Within r2SCAN, tetragonal Ga2Nb (space group I41/amd, no. 141) is found to have a volume of 16.1 Å³ per atom.
Zr2(PO4)2(SO4) (space group Pc) was studied in r2SCAN, where its volume equals 14.8 Å³ per atom.
orthorhombic ZrHf2N (space group Pnna, no. 52) was studied in r2SCAN, where its volume equals 17.7 Å³ per atom.
hexagonal ZnPt2Ce (space group P63/mmc, no. 194) was studied in r2SCAN, where its volume equals 19.5 Å³ per atom.
Within r2SCAN+rVV10, monoclinic C10H11NO2 (space group P21, no. 4) is found to have a volume of 8.6 Å³ per atom. Experiment gives it a volume of 9.69 Å³/atom (296 K, diffraction).
Within r2SCAN, Zn2Al7 (space group P-31m) is found to have a volume of 15.7 Å³ per atom.
Within r2SCAN, hexagonal HoHTe (space group P-6m2, no. 187) is found to have a volume of 19.1 Å³ per atom.
AcRh2Sn (space group R-3m) was studied in r2SCAN, where its volume equals 22.9 Å³ per atom.
Within r2SCAN+U, tetragonal FeCs2F5 (space group P4/mmm, no. 123) is found to have a volume of 21.9 Å³ per atom.
Within r2SCAN+rVV10, triclinic DBTTF (space group P-1, no. 2) is found to have a volume of 11.8 Å³ per atom.
Within r2SCAN+rVV10, CsHg5Cl11 (space group C2/m) is found to have a volume of 27.7 Å³ per atom. Experimentally, it has a volume of 28.81 Å³/atom (diffraction).
Within r2SCAN, tetragonal OsRuTb2P2O2 (space group P-4m2, no. 115) is found to have a volume of 15.7 Å³ per atom.
(NH4)2SnP4O13 (space group P-1) was studied in r2SCAN+rVV10, where its volume equals 10.5 Å³ per atom.
rhombohedral Ag2MgCa (space group R-3m, no. 166) was studied in r2SCAN, where its volume equals 22.9 Å³ per atom.
tetragonal MoScGe (space group P4/nmm, no. 129) was studied in r2SCAN, where its volume equals 17.7 Å³ per atom.
Within r2SCAN+U, Ba3NiSn2O9 (space group P-3m1) is found to have a volume of 13.5 Å³ per atom.